Calculated properties

| crystal | space group | experiment | theory | calculated E_gap [eV] |
|---|---|---|---|---|
| monoclinic NbBi₄O₇Cl₃ | Cm, no. 8 | - | r2SCAN+D4 | 1.44 |
| triclinic CuNa₁₅Si₁₆O₁₆N₁₆ | P1, no. 1 | - | HSE06 | 4.39 |
| tetragonal Cu₃AsTe₄ | I-42m, no. 121 | - | r²SCAN | 0.00 |
| hexagonal MnCu₃BaN₃ | P-6m2, no. 187 | - | r²SCAN | 0.00 |
| Pb2Sb3O9F | R-3 | - | HSE06+D3 | 3.81 |
| monoclinic AgCuNa₄As₂ | C2/m, no. 12 | - | HSE06 | 1.32 |
| orthorhombic InO₂H | Pmn2₁, no. 31 | optical gap = 3.7 eV (at an unstated temperature, by diffuse reflectance, on a powder) | HSE06+D3 | 3.71 |
| hexagonal Sc₂Be₉N₈ | P6₃/mmc, no. 194 | - | r²SCAN | 1.62 |